Formula  Space group  Case  experiment  Theory  Remark  Result
MgO  P42/mnm  -  MgO (NaCl type, Fm-3m): Young's modulus = 310 GPa (polycrystal); MgO (periclase, Fm-3m): shear modulus = 130 GPa (298 K)  PET-MAD-S 1.6 (machine-learned potential)  -  Voigt–Reuss–Hill shear modulus 41.81 GPa; aggregate Young's modulus Y (VRH) 111.7 GPa; elastic stiffness c11 132.8 GPa; elastic stiffness c12 93.07 GPa; elastic stiffness c13 96.11 GPa; elastic stiffness c33 214.8 GPa
TiCdO3  R3c  -  TiCdO3 (perovskite, Pnma): shear modulus = 98 GPa (isotropic aggregate)  r2SCAN  -  Voigt–Reuss–Hill shear modulus 67.40 GPa; aggregate Young's modulus Y (VRH) 175.9 GPa; elastic stiffness c11 309.1 GPa; elastic stiffness c12 147.6 GPa; elastic stiffness c13 84.33 GPa
ScFeBi2O6  R3  -  -  MACE-MPA-0 (machine-learned potential)  -  Voigt–Reuss–Hill shear modulus 42.57 GPa; aggregate Young's modulus Y (VRH) 112.7 GPa; elastic stiffness c11 199.4 GPa; elastic stiffness c12 106.8 GPa; elastic stiffness c13 53.90 GPa; elastic stiffness c33 154.5 GPa
HfV2O6  C222  -  -  PET-OMat-S (machine-learned potential)  -  Voigt–Reuss–Hill shear modulus 10.09 GPa; aggregate Young's modulus Y (VRH) 23.46 GPa
GaCa3N3  P4/mmm  -  -  MACE-MPA-0 (machine-learned potential)  -  Voigt–Reuss–Hill shear modulus 38.85 GPa; aggregate Young's modulus Y (VRH) 98.91 GPa; elastic stiffness c11 144.9 GPa; elastic stiffness c12 39.43 GPa; elastic stiffness c13 43.29 GPa; elastic stiffness c33 114.7 GPa
GaAlAsSb  P3m1  on the lattice of GaAlPSb  -  PBE+D3  -  Voigt–Reuss–Hill shear modulus 34.27 GPa; aggregate Young's modulus Y (VRH) 89.03 GPa; elastic stiffness c11 125.0 GPa; elastic stiffness c12 54.17 GPa; elastic stiffness c13 39.29 GPa
AlIn2YO6  R3  -  -  SevenNet-l3i5 (machine-learned potential)  -  Voigt–Reuss–Hill shear modulus 67.31 GPa; aggregate Young's modulus Y (VRH) 175.5 GPa; elastic stiffness c11 280.6 GPa; elastic stiffness c12 139.7 GPa; elastic stiffness c13 91.29 GPa; elastic stiffness c33 183.3 GPa
α-WO3  P4/nmm  -  -  MACE-MPA-0 (machine-learned potential)  -  Voigt–Reuss–Hill shear modulus 94.66 GPa; aggregate Young's modulus Y (VRH) 240.3 GPa; E − E(P4/ncc) 0.170 meV per atom; νH 0.269; longitudinal wave velocity of the polycrystalline aggregate 6.712 km/s; polycrystalline shear wave velocity 3.772 km/s
GaTlTe2  I4/mcm  -  -  PBEsol  -  Voigt–Reuss–Hill shear modulus 16.54 GPa; aggregate Young's modulus Y (VRH) 41.71 GPa; elastic stiffness c11 43.02 GPa; elastic stiffness c12 19.43 GPa; elastic stiffness c13 17.84 GPa; elastic stiffness c33 70.18 GPa
SnGe  F-43m  -  -  PBE  -  Voigt–Reuss–Hill shear modulus 29.32 GPa; aggregate Young's modulus Y (VRH) 72.63 GPa; elastic stiffness c11 74.53 GPa; elastic stiffness c12 32.16 GPa; elastic stiffness c44 36.45 GPa
NbHf4N5  Immm  -  -  PET-OMat-S (machine-learned potential)  -  Voigt–Reuss–Hill shear modulus 124.4 GPa; aggregate Young's modulus Y (VRH) 321.9 GPa; νH 0.294; longitudinal wave velocity of the polycrystalline aggregate 5.812 km/s; polycrystalline shear wave velocity 3.138 km/s; θD from the mean sound velocity 461.6 K
PbSi4C5  I-4m2  -  -  PET-MAD-S 1.6+D3(BJ) (machine-learned potential)  -  Voigt–Reuss–Hill shear modulus 139.1 GPa; aggregate Young's modulus Y (VRH) 335.7 GPa; elastic stiffness c11 424.7 GPa; elastic stiffness c12 29.87 GPa; elastic stiffness c13 121.2 GPa; elastic stiffness c33 321.4 GPa
Mg2SSe  P-4m2  -  -  r²SCAN+D3(BJ)-ATM  -  Voigt–Reuss–Hill shear modulus 19.08 GPa; aggregate Young's modulus Y (VRH) 51.41 GPa; elastic stiffness c11 88.73 GPa; elastic stiffness c12 30.88 GPa; elastic stiffness c13 49.22 GPa
In3GaTe4  P3m1  -  -  PET-OMat-S+D3(BJ) (machine-learned potential)  -  Voigt–Reuss–Hill shear modulus 13.52 GPa; aggregate Young's modulus Y (VRH) 34.46 GPa; elastic stiffness c11 53.72 GPa; elastic stiffness c12 20.27 GPa; elastic stiffness c13 12.96 GPa; elastic stiffness c33 36.03 GPa
CrTiB  P-62m  -  -  PET-OMat-S (machine-learned potential)  -  Voigt–Reuss–Hill shear modulus 120.1 GPa; aggregate Young's modulus Y (VRH) 301.1 GPa; elastic stiffness c11 365.9 GPa; elastic stiffness c12 129.9 GPa; elastic stiffness c13 134.9 GPa; elastic stiffness c33 303.9 GPa
Ag3Ru3Mo2  Amm2  -  -  MACE-MPA-0 (machine-learned potential)  -  Voigt–Reuss–Hill shear modulus 47.47 GPa; aggregate Young's modulus Y (VRH) 129.1 GPa; νH 0.359; longitudinal wave velocity of the polycrystalline aggregate 4.466 km/s; polycrystalline shear wave velocity 2.093 km/s; θD from the mean sound velocity 280.2 K
GaInMg3O6  R3m  -  -  MACE-MPA-0 (machine-learned potential)  -  Voigt–Reuss–Hill shear modulus 50.47 GPa; aggregate Young's modulus Y (VRH) 134.0 GPa; elastic stiffness c11 195.8 GPa; elastic stiffness c12 105.4 GPa; elastic stiffness c13 88.12 GPa; elastic stiffness c33 212.7 GPa
SnSiO4  F-43m  -  -  PBEsol  -  Voigt–Reuss–Hill shear modulus 22.69 GPa; aggregate Young's modulus Y (VRH) 63.67 GPa; elastic stiffness c11 124.3 GPa; elastic stiffness c12 101.9 GPa; elastic stiffness c44 36.28 GPa
Ge4Te3Se  Pm-3m  -  -  SevenNet-0 (machine-learned potential)  -  Voigt–Reuss–Hill shear modulus 36.31 GPa; aggregate Young's modulus Y (VRH) 91.02 GPa; elastic stiffness c11 169.0 GPa; elastic stiffness c12 7.81 GPa; elastic stiffness c44 19.87 GPa; νH 0.254
Hf6BSn2  P-62m  -  -  PET-OMat-S (machine-learned potential)  -  Voigt–Reuss–Hill shear modulus 61.87 GPa; aggregate Young's modulus Y (VRH) 157.7 GPa; elastic stiffness c11 193.6 GPa; elastic stiffness c12 61.10 GPa; elastic stiffness c13 96.10 GPa; elastic stiffness c33 156.7 GPa
In2Ga3AlN6  Pm  -  -  PET-OMat-S (machine-learned potential)  -  Voigt–Reuss–Hill shear modulus 84.33 GPa; aggregate Young's modulus Y (VRH) 212.6 GPa; νH 0.260; hardness (Vickers, empirical estimate) 12.73 GPa; longitudinal wave velocity of the polycrystalline aggregate 6.659 km/s; polycrystalline shear wave velocity 3.790 km/s
GaIn3P4  P-43m  -  -  AM05  -  Voigt–Reuss–Hill shear modulus 35.95 GPa; aggregate Young's modulus Y (VRH) 91.60 GPa; elastic stiffness c11 99.67 GPa; elastic stiffness c12 51.41 GPa; elastic stiffness c44 46.97 GPa
CoCu  P63/mmc  -  -  PET-OMat-S (machine-learned potential)  -  Voigt–Reuss–Hill shear modulus 67.98 GPa; aggregate Young's modulus Y (VRH) 180.0 GPa; elastic stiffness c11 288.4 GPa; elastic stiffness c12 155.7 GPa; elastic stiffness c13 90.09 GPa; elastic stiffness c33 290.5 GPa
Co3Ni  Pm-3m  -  -  PET-OMat-S (machine-learned potential)  -  Voigt–Reuss–Hill shear modulus 95.70 GPa; aggregate Young's modulus Y (VRH) 243.5 GPa; elastic stiffness c11 250.1 GPa; elastic stiffness c12 142.1 GPa; elastic stiffness c44 140.3 GPa; νH 0.272
Pt6FeMn  P4/mmm  -  -  SevenNet-l3i5 (machine-learned potential)  -  Voigt–Reuss–Hill shear modulus 85.38 GPa; aggregate Young's modulus Y (VRH) 226.6 GPa; elastic stiffness c11 306.6 GPa; elastic stiffness c12 193.6 GPa; elastic stiffness c13 173.4 GPa; elastic stiffness c33 279.6 GPa
zinc-blende GaAs  F-43m  -  shear modulus = 46.6 GPa, Young's modulus = 119 GPa (single crystal), C11 = 119 GPa (300 K), C12 = 56.6 GPa (zincblende), C44 = 59.4 GPa (zinc blende, 300 K), Poisson's ratio = 0.244 (isotropic average of measured elastic constants)  PET-OMat-S (machine-learned potential)  -  Voigt–Reuss–Hill shear modulus 38.16 GPa; aggregate Young's modulus Y (VRH) 94.18 GPa; elastic stiffness c11 95.07 GPa; elastic stiffness c12 41.04 GPa; elastic stiffness c44 48.09 GPa; νH 0.234
NiPtCo6  P4/mmm  -  -  EAM (force field)  -  Voigt–Reuss–Hill shear modulus 59.34 GPa; aggregate Young's modulus Y (VRH) 160.5 GPa; elastic stiffness c11 221.7 GPa; elastic stiffness c12 161.0 GPa; elastic stiffness c13 161.6 GPa; elastic stiffness c33 217.1 GPa
NbLi3S4  P-43m  -  -  MACE-MPA-0 (machine-learned potential)  -  Voigt–Reuss–Hill shear modulus 8.91 GPa; aggregate Young's modulus Y (VRH) 22.36 GPa; elastic stiffness c11 39.43 GPa; elastic stiffness c12 3.08 GPa; elastic stiffness c44 5.28 GPa; νH 0.255
NiPdPtFe  R3m  -  -  EAM (force field)  -  Voigt–Reuss–Hill shear modulus 55.91 GPa; aggregate Young's modulus Y (VRH) 151.8 GPa; elastic stiffness c11 280.0 GPa; elastic stiffness c12 147.9 GPa; elastic stiffness c13 117.3 GPa; elastic stiffness c33 271.7 GPa
wurtzite MgTe  P63mc  -  -  PBEsol  -  Voigt–Reuss–Hill shear modulus 11.11 GPa; aggregate Young's modulus Y (VRH) 30.26 GPa; elastic stiffness c11 52.52 GPa; elastic stiffness c12 30.88 GPa; elastic stiffness c13 26.46 GPa
VCr2AlO6  R3  -  -  SevenNet-0+D3(BJ) (machine-learned potential)  not the ground state  Voigt–Reuss–Hill shear modulus 60.44 GPa; aggregate Young's modulus Y (VRH) 165.0 GPa; elastic stiffness c11 288.5 GPa; elastic stiffness c12 175.1 GPa; elastic stiffness c13 157.8 GPa; elastic stiffness c33 271.1 GPa
MoTi3ZrN5  R3m  -  -  PET-OMat-S (machine-learned potential)  -  Voigt–Reuss–Hill shear modulus 125.9 GPa; aggregate Young's modulus Y (VRH) 326.7 GPa; elastic stiffness c11 414.9 GPa; elastic stiffness c12 167.2 GPa; elastic stiffness c13 214.7 GPa; elastic stiffness c33 396.8 GPa